{"compound": "SbSeI (antimony selenoiodide)", "space_group": "Pnma", "experiment": "band gap 1.66 eV", "method": "HSE06", "computed energy band gap [eV]": 1.4}
{"compound": "TiWB3", "space_group": "Cmcm", "method": "PBE", "computed energy band gap [eV]": 0.0}
{"compound": "Lu4Cu6S9", "space_group": "P-1", "method": "HSE06", "computed energy band gap [eV]": 2.1}
{"compound": "Ti2AgC", "space_group": "P63/mmc", "method": "r2SCAN", "computed energy band gap [eV]": 0.0}